ordered YIn0.5Ga0.5O3 (space group P-6m2), +3% biaxial strain parallel to (0001)
functional: GGA-PBEsol
average volume per atom: 13.5 Å³ per atom

Ti2Zr (space group I4/mmm)
functional: PET-OMat-S (machine-learned potential)
ΔEf: 0.08 eV/atom

NiSiN2 (space group P3m1), [11-20], [0001] shear strain component = +3%
functional: GGA-PBEsol
density of states at the Fermi energy: 0.605 states/eV per atom
⟨vF⟩: 2.541 10⁵ m/s
E(ε) − E(0): 1.697 meV/atom
shear stress τ: 1.841 GPa

GeSi2N4 (space group Cc), -1.5% biaxial strain parallel to (001)
functional: GGA-PBEsol
average volume per atom: 9.9 Å³ per atom

ordered Ba0.5Sr0.5TiO3 (space group Imm2), ε_[100] = +2.4%, uniaxial
functional: rigid-ion Morse (force field)
remark: doubtful
E(ε) − E(0): 5.073 meV/atom
uniaxial normal stress (compression negative): 5.394 GPa

Ag2As2S3Te3 (space group Cm)
functional: PBE+D3(BJ)
density of states at the Fermi energy: 0.176 states/eV per atom

Mn4ScLuO8 (space group C2/m)
functional: PET-OMat-S (machine-learned potential)
remark: not the ground state
average volume per atom: 12.6 Å³ per atom

CoRu7 (space group Amm2), uniaxial [001] strain of +1%, laterally clamped
functional: GGA-PBEsol
mean density of states in a window of roughly ±0.2 eV centred on EF: 0.960 states/eV per atom
E(ε) − E(0): 2.159 meV/atom
uniaxial normal stress (compression negative): 5.604 GPa

27R-SiC (space group R3m), -0.8% uniaxial strain along [1-100]
functional: EDIP (force field)
average volume per atom: 10.3 Å³ per atom
expt.: unstrained SiC (27-layer polytype, R3m): volume 10.34 Å³/atom (diffraction)

CrB-type yttrium monosilicide (space group Cmcm)
functional: GGA-PBEsol
average volume per atom: 21.1 Å³ per atom

Nb2Pd3Se8 (space group Pbam), +2% (001) biaxial strain, out-of-plane dimension fixed
functional: GGA-PBEsol
conduction-band effective mass: 0.45 m_e

CdZnO2 (space group P3m1), +2% biaxial strain in the (0001) plane
functional: MACE-MPA-0+D3(BJ) (machine-learned potential)
lowest optical phonon frequency at Γ (imaginary shown as negative): 68.60 cm^-1

PdSeO3 (palladium(II) selenite), 2D sheet, in-plane εxx = εyy = +1.5%
functional: r²SCAN
conduction band minimum below the vacuum level: 4.10 eV

ordered Hf0.25Zr0.5Ti0.25O2 (space group P-4m2)
functional: GGA-PBE
calculated minimum vertical band gap: 2.319 eV

MoTiHf2Si4 (space group Pm)
functional: r2SCAN+rVV10
calculated bandgap energy: 0.00 eV

Mn4Cr4Ge7 (space group I4/mmm)
functional: GGA-PBE
average volume per atom: 14.2 Å³ per atom

SbInSeTe2, 2D sheet, same cell size and shape as SbBiSeTe2
functional: HSEsol
remark: doubtful
ionization potential: 5.52 eV

HgPbSe2 (space group P-4m2)
functional: PET-OMAD-S (machine-learned potential)
average volume per atom: 33.5 Å³ per atom

cubic Laves phase PbAu2, +1.2% biaxial strain parallel to (110)
functional: DFT-LDA
lowest optical phonon frequency at Γ (imaginary shown as negative): -27.55 cm^-1

BiNaSeTe (space group R3m)
functional: GGA-PBEsol
remark: without LO-TO splitting
highest phonon wavenumber at q = 0 (without LO–TO splitting): 154 cm^-1

Hf3S4Se2 (space group P-3m1), P-3m1 ordering, 17% unlike pairs
functional: GLLB-SC
calculated bandgap energy: 0.69 eV

CdO (cadmium monoxide) (space group F-43m)
functional: HSE
calculated minimum vertical band gap: 0.999 eV
expt.: CdO (Fm-3m): smallest direct gap 2.26 eV (polycrystal, optical, degenerate n-type, annealed at 900 C, Burstein-shifted, photocurrent spectroscopy)

γ-silver monoiodide, -1.5% biaxial strain parallel to (001)
functional: GW (G0W0 from PBE)
calculated minimum vertical band gap: 2.304 eV
expt.: unstrained AgI (zincblende, F-43m): band gap 2.8 eV

Y3GaN4 (space group P-43m)
functional: GGA-PBE
lowest optical phonon frequency at Γ (imaginary shown as negative): 144.4 cm^-1